compound, symmetry, case, theory, result, measured
Li2Pd3B, P4332, -, r²SCAN, mean atomic volume 12.9 Å^3/atom, volume = 12.83 Å³/atom (diffraction)
hexagonal PtSn, -, -, OFR2, a-axis length 4.122 Å; unit-cell edge length c 5.447 Å, "a = 4.111, c = 5.439 Å (NiAs type (B8), X-ray diffraction)"
zinc-blende aluminum monophosphide, -, -, r²SCAN0, calculated bandgap 3.13 eV, "band gap = 2.45 eV (300 K, indirect)"
BiTaO4 (bismuth orthotantalate), Pnna, geometry: r2SCAN, HSE, calculated bandgap 4.47 eV, "BiTaO4 (P-1): band gap = 2.77 eV (powder, UV-visible diffuse reflectance)"
InI (indium monoiodide), Cmcm, -, r²SCAN, a-axis length 4.881 Å; lattice parameter b 12.883 Å; unit-cell edge length c 4.813 Å, "a = 4.75, b = 12.76, c = 4.91 Å (diffraction, on the paper's own axes)"
FeSiO3 (iron(II) metasilicate), Pbca, -, r²SCAN+D4, spin moment at the Fe site 3.46 μB, -
B1 lithium bromide, -, -, HSEsol, mean atomic volume 19.8 Å^3/atom, volume = 20.81 Å³/atom (diffraction)
Sr2SnSe5, P21212, cell and ions relaxed in r2SCAN+rVV10, HSE, calculated direct band gap 1.80 eV, -
Be (beryllium), P63/mmc, -, vdW-DF-cx, a-axis length 2.275 Å; unit-cell edge length c 3.575 Å, "a = 2.29, c = 3.58 Å (hcp, 298 K)"
alpha-calcium tetraborate, -, -, SCAN, a-axis length 7.790 Å; lattice parameter b 9.855 Å; unit-cell edge length c 14.336 Å; β angle 121.48 deg, -
Ba2CuTeO6, C2/m, geometry: r2SCAN, PBE0, calculated bandgap 4.24 eV, -
BaGa2Si2O8, C2/c, -, revPBE+D3, a-axis length 13.568 Å; lattice parameter b 13.327 Å; unit-cell edge length c 8.768 Å; β angle 100.72 deg, -